Simulation summary

DFT (LDA) gives cubic SrTiO3 (Pm-3m) (+2.4% uniaxial strain along [111]) a volume of 11.7 Å³/atom. As measured, unstrained SrTiO3 (Pm-3m) has a volume of 11.91 Å³/atom (diffraction). DFT-PBEsol gives Cs₂GeBrI₅ (I4mm) a volume of 39.5 Å³/atom.